Calculated properties

We ran vdW-DF-cx on Mo1 Pt6 Ti1 in P4/mmm and found that its density of states within about 0.2 eV of the Fermi energy is 0.960 states/eV per atom, its DOS spin polarization near EF is 43.36 % and its maximum atom-resolved spin moment is 1.093 μ_B. When BaAuMg2Si in I4mm (on the lattice of BaAuIn2Si) is calculated with DFT-PBEsol, the density of states within about 0.2 eV of the Fermi energy is 0.408 states/eV per atom, the Drude ħω_p (rms average over x, y and z) is 4.197 eV, the free-carrier plasma energy in the ab plane is 3.727 eV, the c-axis Drude plasma frequency is 5.006 eV, the directionally averaged resistivity–mean free path product is 18.45 10⁻¹⁶ Ω m² and the basal-plane ρλ is 20.37 10⁻¹⁶ Ω m². When Ni5Au in P4/mmm is calculated with optB88-vdW, the net spin moment is 0.45 Bohr magnetons per atom. When SO3 in P21/c (+2.25% biaxial strain in the (001) plane) is calculated with rVV10, the total energy per atom referenced to zero strain is 1.861 meV per atom and the ⟨σ∥⟩ (tension positive) is 0.946 GPa. We ran DFT-PBEsol on Hg1 Na1 Sb1 Se4 in I-4 (remark: without LO-TO splitting) and found that its maximum zone-center phonon frequency (no LO-TO splitting) is 248 cm^-1. We ran SCAN+rVV10 on Ge1 Si2 in P-3m1 (+1.5% biaxial strain in the (0001) plane) and found that its total energy per atom referenced to zero strain is 5.728 meV per atom and its ⟨σ∥⟩ (tension positive) is 3.084 GPa. We ran GLLB-SC on half-Heusler TiPtGe in F-43m (-1% uniaxial strain along [001]) and found that its computed lowest direct bandgap is 2.294 eV. We ran DFT (LDA) on SrTe (strontium telluride) in P63/mmc (at 3 GPa) and found that its computed lowest direct bandgap is 1.598 eV. As measured, SrTe (Fm-3m) at ambient pressure has a smallest direct gap of 3.6 eV (optical spectroscopy). We ran SG4 on N1 Ni6 Zn2 in P4/mmm and found that its volume is 10.6 Å^3/atom. We ran r2SCAN+rVV10 on Ge1 Se6 Sn2 in R-3 (remark: doubtful: it includes the strain energy of another functional's geometry) and found that its formation energy is -0.35 eV atom⁻¹. We ran MACE-MPA-0+D3(BJ) (machine-learned potential) on La4C4S3O in Cm and found that its volume is 21.0 Å^3/atom. We ran MACE-MPA-0 (machine-learned potential) on Ca2FeCo3Si2P2 in C2 and found that its incompressibility is 95 GPa. We ran N12 on YScAlN3 in P3m1 (+1.6% uniaxial strain along [1-100]) and found that its computed Eg is 0.22 eV. We ran DFT-HSE06 on hexagonal Pd2Ge in P-62m (+1.8% shear strain between [0001] and [11-20]) and found that its computed Eg is 0.00 eV. We ran r2SCANh on Al6As5Sb in P-4m2 and found that its computed Eg is 1.88 eV. When C1 Hf1 In1 Ti1 V1 in Pmmm is calculated with vdW-DF2, the volume is 16.6 Å^3/atom. When Ga1 In1 Te3 in Cmc21 (+3% uniaxial strain along [100]) is calculated with r2SCAN+rVV10, the volume is 32.4 Å^3/atom. We ran DFT (LDA) on As2 Br1 Ca4 I1 in R-3m and found that its volume is 27.4 Å^3/atom. We ran DFT-r2SCAN on Ag1 Cd1 in P4/nmm and found that its volume is 19.0 Å^3/atom. Experiment gives Ag1 Cd1 (Pm-3m) a volume of 18.46 Å³/atom (diffraction). When SrGeV2O8 in C2/m is calculated with DFT-PBEsol, the static k value is 11.9. When Al5 As4 N1 in Imm2 is calculated with AM05, the computed Eg is 0.00 eV. When Ca2CuO3 (dicalcium cuprate) in Immm (+2% biaxial strain in the (100) plane) is calculated with DFT-r2SCAN (remark: without LO-TO splitting), the maximum zone-center phonon frequency (no LO-TO splitting) is 589 cm^-1. As measured, unstrained Ca2CuO3 (Immm) has a highest zone-centre phonon of 670 cm⁻¹ (powder, FTIR transmission). When As5 B1 In4 in R3m is calculated with PET-OMat-S (machine-learned potential), the lowest optical-branch frequency at the BZ center (negative for an imaginary mode) is 32.03 cm^-1. When Ge3Si in P-4m2 is calculated with GFN1-xTB (tight binding), the volume is 23.7 Å^3/atom. We ran PBEsol+U on CuSn2GaO4 in C2/m and found that its computed lowest direct bandgap is 1.457 eV. When F6 Ga1 Y1 in Fm-3m (+1% biaxial strain in the (001) plane) is calculated with DD-r2SCANH, the computed lowest direct bandgap is 12.98 eV. We ran DFT-PBEsol on ZnAg3 in Pm-3m and found that its formation energy is -0.04 eV atom⁻¹. When stannite Cu2ZnSiTe4 in I-42m (+2.4% biaxial strain in the (100) plane) is calculated with HISS+SOC, the volume is 27.2 Å^3/atom. We ran DFT (LDA) on L12 ZrPt3 in Pm-3m and found that its volume is 15.8 Å^3/atom. Experimentally, ZrPt3 (Pm-3m) has a volume of 15.88 Å³/atom (diffraction). We ran BLYP on delafossite silver indium oxide in R-3m (-3% uniaxial strain along [11-20]) and found that its lowest optical-branch frequency at the BZ center (negative for an imaginary mode) is 80.81 cm^-1. We ran r2SCAN+SOC on Ti2WAl3 in Cmmm and found that its density of states within about 0.2 eV of the Fermi energy is 0.654 states/eV per atom. We ran PBEsol+D3(BJ) on Ge1 In4 S1 Sb2 in I-42m and found that its formation energy is -0.09 eV atom⁻¹.